Q: What does GGA-PBEsol give for orthorhombic Cs2CoSe2 (Ibam) (ε_biax = -0.8% in the (100) plane) (remark: not the ground state)?
A: The magnetic moment is 0.6 μ_B/atom.

Q: What does GGA-PBEsol give for CoPt (Pm-3m)?
A: The a is 2.967 angstrom, the theoretical density is 16.15 g cm⁻³ and the avg. NN distance rNN is 2.570 angstrom.
In the lab, CoPt (phase not stated) shows a density of 15.74 g/cm³ (annealed, partially ordered).

Q: What does rSCAN give for hcp Ag (P63/mmc)?
A: The V/N is 17 Å^3/atom.
Measurements on it find a volume of 17.81 Å³/atom (diffraction).

Task: estimate the GGA-PBEsol result for MgCrO3 (Pm-3m).
Answer: computed energy band gap 0.0 eV